First-principles data

At the PW91 level, As at the Si position (AsSi) in FeSi-type ruthenium monosilicide (on 1 of 16 sublattice sites) shows a computed maximum bandgap in the neighbourhood of the Fermi energy of 0.258 eV and a computed highest occupied to lowest unoccupied eigenvalue gap of 0.000 eV. When undoped RuSi (P213) is measured, the band gap is 0.31 eV (activated resistivity).

According to mBJ, N at the O position (NO) (next to 3 In and 1 Mg) in GaInMgO4 (space group R3m, #160) (N doping level: 25%) has a computed maximum bandgap in the neighbourhood of the Fermi energy of 0.924 eV and a computed highest occupied to lowest unoccupied eigenvalue gap of 0.000 eV.

According to HSE06 hybrid DFT, Ga substituting for Ge in SiGeO4 (space group Pnc2) (1 in 4) has a computed maximum bandgap in the neighbourhood of the Fermi energy of 4.217 eV, a computed highest occupied to lowest unoccupied eigenvalue gap of 0.246 eV, a total spin moment per cell of 0.998 Bohr magnetons and a max. atomic spin moment ms of 0.246 Bohr magnetons.

According to PBE+D3(BJ), a neutral Sb vacancy (site 1 of 3) in BiSb3Se3Te3 (space group Cm) (30-atom cell) has a computed maximum bandgap in the neighbourhood of the Fermi energy of 0.252 eV and a computed highest occupied to lowest unoccupied eigenvalue gap of 0.000 eV.